Simulation summary

Within PET-OMAD-S (machine-learned potential), WTiO5 (space group Amm2, #38) (remark: without LO-TO splitting) is found to have an ω_max(Γ) of 836 cm-1.
Ga3ScMg2O8 (space group Cm, #8) (ε_biax = +1.5% in the (001) plane) was studied in GGA-PBE, where its a-axis length equals 17.31 Å, its cell length b equals 3.335 Å, its c-axis lattice parameter equals 5.615 Å, its density equals 4.446 g cm⁻³, its average nearest-neighbor distance equals 1.978 Å and its minimum first-shell distance around Ga equals 1.884 Å.
Within PET-MAD-S 1.6 (machine-learned potential), PdIr2 (space group I4/mmm, #139) (-3% [001] uniaxial strain) (remark: without LO-TO splitting) is found to have an ω_max(Γ) of 202 cm-1.
TiSiO4 (space group P2/c) (at 16 GPa) was studied in rigid-ion Morse (force field), where its atomic volume equals 9.5 Å3/atom.
Within MACE-MPA-0 (machine-learned potential), GaAl3O6 (space group R32, #155) (R32 ordering, 46% unlike pairs) is found to have a formation enthalpy of -2.87 eV atom⁻¹.
Al2GaInS6 (space group Cm, #8) was studied in vdW-DF-cx (remark: doubtful), where its effective mass of electrons equals 0.58 m_e.
Within GGA-PBEsol, Hf4NbN5 (space group R-3m) (on the lattice of Ti4NbN5) is found to have a calculated E_g of 0.00 eV.
Experimentally, Co (Fm-3m) has a volume of 11.13 Å³/atom (291 K, diffraction). cobalt metal (space group I4/mmm, #139) was studied in SevenNet-l3i5 (machine-learned potential), where its atomic volume equals 11.0 Å3/atom.
A freestanding sheet of cadmium diiodide (under an in-plane biaxial strain of +2%) was studied in WC, where its effective mass of electrons equals 0.50 m_e.
Within HSE06@PBE, Ga2InP3 (space group R3, #146) is found to have a calculated minimum direct band gap of 1.522 eV.
AlGaN2 (space group P3m1, #156) (P3m1 ordering, 50% unlike pairs) was studied in GGA-PBEsol, where its a-axis length equals 3.146 Å, its c-axis lattice parameter equals 15.29 Å, its density equals 4.741 g cm⁻³ and its average nearest-neighbor distance equals 1.909 Å.
Within PET-OMAD-S (machine-learned potential), Ta2HfSi3C6 (space group P3m1, #156) is found to have an elastic stiffness constant C44 of 39.92 GPa.
chalcopyrite cadmium germanium diarsenide was studied in GGA-PBEsol, where its lowest q = 0 optical phonon frequency ν_opt (minus sign if imaginary) equals 41.82 cm-1.
Experiment gives SiC (P3m1) a volume of 10.34 Å³/atom (diffraction). Within LDA, 21R-SiC (space group R3m) is found to have an atomic volume of 10.5 Å3/atom.
Within PET-OMat-S (machine-learned potential), Ni6FeMn (space group P4/mmm, #123) (ε_biax = -2.4% in the (110) plane) is found to have an elastic strain energy of 14.91 meV/atom and a mean in-plane stress σ_∥ (positive = tensile) of -9.204 GPa.
Within GGA-PBE, Fe4MnTa (space group P-6m2, #187) is found to have a density of states within about 0.4 eV of the Fermi energy of 1.079 states/eV per atom, a near-E_F spin polarization of 1.98 % and a maximum atom-resolved spin moment of 3.141 μB.